With HSE06 hybrid DFT, we obtain for HoCo₃B₂ (holmium cobalt boride) [P6/mmm] (+3% strain applied along the [11-20] axis) a magnetic moment of 0.85 μB/atom. When unstrained HoCo3B2 (P6/mmm) is measured, the saturation moment per atom is 1.627 μB (magnetization at 4.2 K up to 7 T). With rVV10, we obtain for Hf₂S₄BrCl₃ [P1] (remark: doubtful) an electron effective mass of 2.72 m_e.